Computed values

According to r²SCAN, Cd2Zn3O5 (Cm) (+1.2% uniaxial strain along [100]) has a lowest optical phonon at the zone centre (negative if imaginary) of 57.02 cm⁻¹.
According to GGA-PBEsol, ordered Cd0.2Hg0.2Zn0.6S (R3m) has a lowest optical phonon at the zone centre (negative if imaginary) of 25.69 cm⁻¹.
According to r2SCAN-L, ZrNi2Cu (I4/mmm) has a volume of 13.5 Å³ per atom.
At the HSE level, β-Ga2O3 (C2/m) shows a calculated band gap of 4.18 eV. As measured, it has a band gap of 4.6 eV (beta, monoclinic, powder, 300 K, diffuse reflectance).
According to MS0, K2MoO2S2 (C2/c) (remark: doubtful: it includes the strain energy of another functional's geometry) has a formation energy of -1.64 eV per atom.
At the GGA-PBEsol level, Ag2Ni3In (R-3m) (constrained to the Mg2Ni3In lattice) shows a resistivity times mean free path, ρλ (along c) of 11.87 10⁻¹⁶ Ω m².
At the DD-RSH-CAM level, NaLiZrSe3 (C2/m) shows a calculated band gap of 2.21 eV.
According to GGA-PBEsol, CsAcS2 (P6_3/mmc) has a calculated smallest direct gap of 2.652 eV.
According to GGA-PBEsol, BaCaPI (R3m) (remark: without LO-TO splitting) has a highest zone-center phonon of 234 cm⁻¹.
At the optB86b-vdW level, face-centered cubic Pd ((111) biaxial strain, ε = +0.75%) shows a resistivity times mean free path, ρλ (in the basal plane) of 4.378 10⁻¹⁶ Ω m², a resistivity times mean free path, ρλ (along c) of 3.865 10⁻¹⁶ Ω m², an energy relative to the unstrained cell of 1.429 meV/atom and a mean in-plane stress, positive in tension of 2.014 GPa.
At the HSE level, RbSnP (R3m) shows an electron effective mass of 0.14 electron masses.
According to r²SCAN, CdAlB4 (Immm) (constrained to the MgAlB4 lattice) has a phonon-limited resistivity at 300 K of 4.2 μΩ cm.
At the vdW-DF2 level, ordered Cd0.5Zn0.5Te (R3m) shows a formation energy of -0.45 eV per atom.
According to HLE16, CsKAuSb (P2_1/m) has a hole mass (harmonic mean over directions) of 1.794 m_e.
According to SOGGA, RhNiP (F-43m) has an elastic constant C44 of 65.63 GPa, a Drude plasma energy (mean over directions) of 5.627 eV, a resistivity times mean free path, ρλ (mean over directions) of 10.34 10⁻¹⁶ Ω m², a Poisson's ratio (Hill average) of 0.363, a longitudinal speed of sound in a polycrystal of 6.283 km/s and a transverse speed of sound in a polycrystal of 2.915 km/s.
According to PBEsol+D3(BJ), beta-Sn (I41/amd) has a resistivity times mean free path, ρλ (in the basal plane) of 7.980 10⁻¹⁶ Ω m² and a resistivity times mean free path, ρλ (along c) of 8.900 10⁻¹⁶ Ω m².
According to MS0, Ga2S2Te (I4_1md) ((110) biaxial strain, ε = +0.75%) has an energy relative to the unstrained cell of 0.142 meV/atom and a mean in-plane stress, positive in tension of 0.258 GPa.
At the HSE level, Ti2CuGe (P4/mmm) (remark: without LO-TO splitting) shows a highest zone-center phonon of 333 cm⁻¹.
According to HSE, SrSbPO6 (P312) (on the lattice of SrSbAsO6) has a calculated smallest direct gap of 4.816 eV.
According to MS2, SrPdP (I4_1md) (uniaxially strained by -0.5% along [100]) has a volume of 21.6 Å³ per atom.
At the HISS level, Nb3W (Pm-3n) shows a density of states within about 0.4 eV of the Fermi level of 0.898 states/eV per atom, a highest zone-centre vibration of the computed cell of 240.8 cm⁻¹ and an energy of mixing from W and Nb in the Pm-3n structure of -1.538 meV/atom.
At the optB88-vdW level, 3R-TaS2 (R3m) (-2% uniaxial strain along [0001]) shows a lowest optical phonon at the zone centre (negative if imaginary) of 224.1 cm⁻¹.
According to MACE-MPA-0 (machine-learned potential), cubic Cu3N (remark: without LO-TO splitting) has a highest zone-center phonon of 588 cm⁻¹. In experiments on Cu3N (cubic anti-ReO3, Pm-3m), the highest zone-centre phonon is 629.1 cm⁻¹ (film, FTIR reflectivity and transmissivity).
According to r2SCAN+D3(BJ), K4SeSO6 (P3m1) ((0001) biaxial strain, ε = -2%) has a static dielectric constant of 6.9.
According to GGA-PBEsol, Hf4RhGa (P4/mmm) has a lowest optical phonon at the zone centre (negative if imaginary) of 64.60 cm⁻¹, a resistivity from phonons at 300 K (in the basal plane) of 21.07 μΩ cm, a resistivity from phonons at 300 K (along c) of 53.54 μΩ cm, an electron-phonon coupling constant λ of 0.373 and an electrons' mean free path at 300 K of 5.692 nm.
According to GGA-PBEsol, Ta2NbW3C4 (Pm) has a density of 14.64 g/cm³, a mean distance to the nearest neighbour of 2.135 Å, a lattice constant a of 5.295 Å, a lattice constant b of 3.055 Å, a lattice constant c of 7.602 Å and a β of the conventional cell of 103.4 °.
At the HSE level, CsMgSbBr6 (P312) shows a volume of 40.3 Å³ per atom.
At the PET-OMAD-S (machine-learned potential) level, CuGaSTe (I2_12_12_1) shows a formation energy of -0.37 eV per atom.
At the HSE level, SrCuGaN (P4/nmm) (remark: doubtful) shows a density of states within about 0.2 eV of the Fermi level of 0.215 states/eV per atom.
At the LDA level, HfMoGe4 (C2/m) shows a density of states within about 0.2 eV of the Fermi level of 0.298 states/eV per atom.
At the LDA level, ZrAuGa2 (P4/mmm) shows a calculated band gap of 0.00 eV.
According to GGA-PBEsol, LaTa2Ru3 (P4/mmm) has a density of states within about 0.2 eV of the Fermi level of 0.662 states/eV per atom, a shear modulus (Hill average) of 72.56 GPa, a Young's modulus (Hill average) of 191.5 GPa, an elastic constant C11 of 324.4 GPa, an elastic constant C12 of 107.9 GPa and an elastic constant C13 of 103.2 GPa.